Simulation summary

According to r²SCAN+rVV10, BaLaPd2 (space group Pmmn, No. 59) has a bulk modulus of 40 GPa.
According to r²SCAN+rVV10, AlAsO4 (space group R-3, No. 148) has an electrons' distance to the next band at their edge of 1.93 eV, a holes' least distance to the next band, among the states near their edge of 0.46 eV, a hole mass in the lightest direction of 3.37 mₑ, a hole mass in the heaviest direction of 18.15 mₑ, a distance from the holes' edge to the other spin's of 0.00 eV and a holes' distance to the next band at their edge of 0.89 eV.
At the hybrid DFT (HSE06) level, CoS (space group F-43m, No. 216) shows a calculated least direct gap of 2.79 eV.
According to DFT (r2SCAN), Zr3SnC (space group Pm-3m, No. 221) has a shear modulus of 23 GPa and a Young's modulus of 64 GPa.
At the DFT (r2SCAN) level, TaMo3PdHg (space group P2/m) shows a volume of 16.6 Å³ per atom.
At the DFT (r2SCAN) level, AuGa3As2Te2 (space group P-4m2, No. 115) shows an energy of formation of -0.32 eV per atom.
According to r²SCAN+U, YCu2O4 (space group C2/c, No. 15) has an energy of formation of -1.93 eV per atom.
According to DFT (r2SCAN), Lu6Ni3Zn2 (space group I4/mmm, No. 139) has an energy of formation of -0.36 eV per atom.
According to r²SCAN+U, Na2Ca6Mn8H3Si15BO45 (space group P1) has a largest atomic moment of 4.21 μB, a magnetisation of 0.00 T and a lead of parallel spins over the best other order of -12 meV per magnetic atom.
According to DFT (r2SCAN), a Ti5Si3N(10-10) slab (space group P6_3/mcm, No. 193) has a work function of 4.52 eV.
According to hybrid DFT (HSE06), ZnBeSi2N4 (space group Pc) has a net moment of 0.00 μB per atom.
At the hybrid DFT (HSE06) level, RaSn2O5 (space group C2/c) shows an energy of formation of -1.95 eV per atom.
At the DFT (r2SCAN) level, CuTi12N10 (space group P2/m) shows an energy of formation of -1.64 eV per atom.
According to DFT (r2SCAN), Mg4TiTaN6 (space group C2) has a shear modulus of 133 GPa and a Young's modulus of 324 GPa.
According to DFT (r2SCAN), Pt4AgAu (space group C2/m) has a density of 18.83 g/cm³, an energy above competing phases of 24 meV/atom, a cohesive energy of 4.84 eV/atom and a states at Fermi level of 1.15 per eV per atom.
According to hybrid DFT (HSE06), GaCr3O6 (space group I4_1/amd, No. 141) has a largest atomic moment of 2.37 μB, a magnetisation of 0.00 T and a lead of parallel spins over the best other order of -36 meV per magnetic atom.
At the r²SCANh level, LiBa24N8F23 (space group Cm, No. 8) shows an energy of formation of -2.77 eV per atom.
According to r²SCAN+U, Cs2Ni2C6O15 (space group P-31c) has a largest atomic moment of 1.74 μB, a magnetisation of 0.00 T and a lead of parallel spins over the best other order of -8.4 meV per magnetic atom.
According to DFT (r2SCAN), Pd4Au3In (space group P4/mmm, No. 123) has a volume of 16.4 Å³ per atom.
According to r²SCAN+rVV10, Sb2O3 (space group P-3m1) has a volume of 18.2 Å³ per atom. Experimentally, Sb2O3 (Fd-3m) has a volume of 17.10 Å³/atom (diffraction).
According to hybrid DFT (HSE06), Cu2Zn5BeAl2Se4S6 (space group C2, No. 5) has a calculated least direct gap of 2.84 eV, a density of 4.25 g/cm³ and an energy above competing phases of 28 meV/atom.
At the DFT (r2SCAN) level, a Ti4Fe3Co(10-11) slab (space group R-3m, No. 166) shows a work function of 3.72 eV.
According to r²SCAN+rVV10, HgIn2SiSe4S2 (space group P-4, No. 81) has a bulk modulus of 30 GPa.
According to DFT (r2SCAN), CaCoPt4AuSn (space group P4/mmm, No. 123) (remark: with spin-orbit coupling) has an energy above competing phases of 146 meV/atom.
At the DFT (PBEsol) level, Ni2Ir3Ge3 (space group Pbam, No. 55) shows a volume of 13.6 Å³ per atom.
At the vdW-DF3-opt2 level, WS2 (space group P-62c, No. 190) shows an energy of formation of -0.89 eV per atom. As measured, WS2 (hexagonal, P63/mmc) has a formation enthalpy of -259.4 kJ/mol (298 K).
According to DFT (r2SCAN), a TiSi2As2SeS(100) slab (space group Pnma, No. 62) has a surface energy of 0.04 J/m².
At the DFT (r2SCAN) level, a CsIn3Br6(001) slab (space group Pnnm, No. 58) (remark: on (001), next to Br and In) shows a barrier to splitting adsorbed H2 in r2SCAN of 1.12 eV, a barrier to splitting gaseous H2 in r2SCAN of 1.06 eV, an energy of H2's fragments side by side in r2SCAN of 0.99 eV and a transition-state energy for splitting H2 in r2SCAN of 1.06 eV.
At the DFT (r2SCAN) level, LiCa2CeSeS3 (space group Amm2, No. 38) shows an elongation of the equilibrium shape of 1.03 and a sphericity of the equilibrium shape of 0.81.
According to r²SCAN+U, CsTlW2O8 (space group P-3, No. 147) has a density of 5.75 g/cm³ and an energy above competing phases of 71 meV/atom.
At the DFT (r2SCAN) level, Sr2Ca2Cu(PO4)3 (space group I-4, No. 82) shows an energy of formation of -2.85 eV per atom.
According to r²SCAN+rVV10, against HSE06's band edges, a H interstitial defect (H_i) in HgBe7Te8 (space group C2, No. 5) has a defect's deepest level, from the nearer band edge of 0.79 eV, a defect's donor level, below the conduction-band bottom of 1.72 eV, a defect's acceptor level, above the valence-band top of 0.79 eV and a formation energy of interstitial H⁺ at the valence-band top of 1.36 eV.